According to r2SCAN, Sr2AgO2Br [R-3m, rhombohedral] has a calculated lowest direct band-gap energy E_dir of 3.479 eV.

At the HSE06 level, LaYTa2O8 [P2, monoclinic] shows a calculated lowest direct band-gap energy E_dir of 5.827 eV.

According to WC, SnFBr [P4/nmm, tetragonal] has a calculated lowest direct band-gap energy E_dir of 1.990 eV.

At the CAM-B3LYP level, BiAlO3 [P4mm] (at 10 GPa) shows a calculated lowest direct band-gap energy E_dir of 6.616 eV.

According to PBEsol, ordered Cs0.5Rb0.5Te [Pmc2_1, orthorhombic] (+2% (001) biaxial strain) has a calculated lowest direct band-gap energy E_dir of 1.159 eV.

At the HSE06 level, Cs2SeF2Cl4 [I4/mmm, tetragonal] (uniaxial strain ∥ [110]: +1.5%) shows a calculated lowest direct band-gap energy E_dir of 3.801 eV.

According to HSE06, MgCdTe2 [P-4m2] (+3% biaxial strain in the (001) plane) has a calculated lowest direct band-gap energy E_dir of 2.113 eV.

According to LDA, HfO2 [Pca2_1, orthorhombic] (at 10 gigapascals) has a calculated lowest direct band-gap energy E_dir of 4.528 eV. In the lab, HfO2 (monoclinic, P21/c) at ambient pressure shows a smallest direct gap of 5.61 eV (powder, 300 K, diffuse reflectance).